Formula & Symmetry & System & experiment & Method & Remark & Result \\
\hline
beta-tin(II) sulfide & #63 & - & - & r²SCAN & - & maximum first-shell bond length around tin 2.908 Å \\
C12H30I4N2 & #12 & pressure: 3 GPa & - & HISS+SOC & - & calculated band gap 2.95 eV \\
La4Ga3FeO12 & #2 & - & - & GGA-PBEsol & - & formation energy -2.68 eV/atom \\
cyclohexasulfur (sulphur) & - & under biaxial strain of +1.5% in the (0001) plane & unstrained S (R-3): volume 23.56 Å³/atom (183 K, diffraction) & PET-OMAD-S+D3(BJ) (machine-learned potential) & doubtful: it relaxed to a cell whose proportions differ from the given one's by over 8% & cell volume per atom 20.3 Å^3/atom \\
Fe4NiGa2 & R-3m & - & - & MS-B86bl & - & magnetic moment per atom 1.29 μB/atom \\
RTP (RbTiPO5) & - & pressure: 10 GPa & - & HSE & doubtful & hole effective mass m_h* harmonically averaged over directions 1.703 m_0 \\
RePtSe2Te2 & #164 & - & - & r²SCAN & - & magnetic moment per atom 0.27 μB/atom \\
PbNi2Cl6 & #162 & - & - & LDA & - & max. atomic spin moment m_s 1.416 μ_B \\